Computed values

crystal	space group	method	calculated bandgap [eV]	observed
Rb2CrSe2	Immm	HSE06	2.54	-
Rh2TeO6	P-31m	r²SCAN+rVV10	1.64	-
orthorhombic Cu3Sr	Cmcm, no. 63	r2SCAN	0.00	-
monoclinic CaFN	C2/m, no. 12	r2SCAN	0.84	-
monoclinic Ca3O9Tl4	Cm, no. 8	DD-r²SCANH with spin-orbit coupling	2.05	-
orthorhombic Fe2NiO4	Ima2, no. 46	r²SCAN+U	1.68	-
V4ZnGa3	P-4m2	PBEsol	0.00	-
hexagonal CdMgO3Zn	P61, no. 169	r2SCAN	1.53	-
tetragonal Ge5Ti	I4/mcm, no. 140	r2SCAN	0.00	-
Ni2Sc2Te5	P4/mmm	r²SCAN+rVV10	0.00	-
AuWSe3	P2	r²SCAN+rVV10	0.70	-
tetragonal AgAsAu2S4	I-42m, no. 121	HSE06	0.30	-
orthorhombic AgBi3	Cmce, no. 64	r²SCAN+rVV10	0.00	-
triclinic Fe2IrMnO6	P-1, no. 2	r²SCAN+U	0.16	-
triclinic Cu2O4Se	P-1, no. 2	r²SCAN+rVV10	1.20	Cu2O4Se (P213): optical gap = 2.5 eV (roughly, the onset of charge-transfer excitations, at 15 K, by spectroscopic ellipsometry, on a single crystal)
orthorhombic Cs2FeS4V	F222, no. 22	r²SCAN+rVV10	0.37	-
trigonal BaGe4Sr	P-3m1, no. 164	r2SCAN	0.00	-
tetragonal CoCrLaSi2	P4/nmm, no. 129	PBEsol	0.00	-
tetragonal CuGaN4PSc	I-4, no. 82	HSE06	2.78	-
Zn2GeO3	P21	r2SCAN	2.16	-
orthorhombic FORh	Pnma, no. 62	r2SCAN	0.86	-
trigonal CsFeMoO5	P3121, no. 152	HSE06	4.24	-
Ga2Mo4O9	P-3c1	r²SCAN+U	3.32	-
LiZnBeAlO4	I-4	HSE06	5.71	-
orthorhombic GeO4Ru	Cmcm, no. 63	r2SCAN	0.97	-
Na2CrF4	P21/c	r²SCAN+U	2.42	-
triclinic Au2O3Sn2	P1, no. 1	r²SCAN+rVV10	0.00	-
triclinic Au2F6O2	P-1, no. 2	r2SCAN	0.73	-
Ba2WPN5	P-1	r2SCAN	1.93	-
trigonal CrP4Sn3	P-3, no. 147	r²SCAN+rVV10	0.00	-
HgMnF4	I41md	r2SCAN	0.22	-
triclinic MgSO3·5H2O	P1, no. 1	HSE06	6.05	-